Simulation summary

formula, symmetry, theory, volume [Å³/atom], experimental value
Li2B2O4(OH)4, P21/c, r²SCAN+rVV10, 8.3, volume 8.73 Å³/atom (diffraction)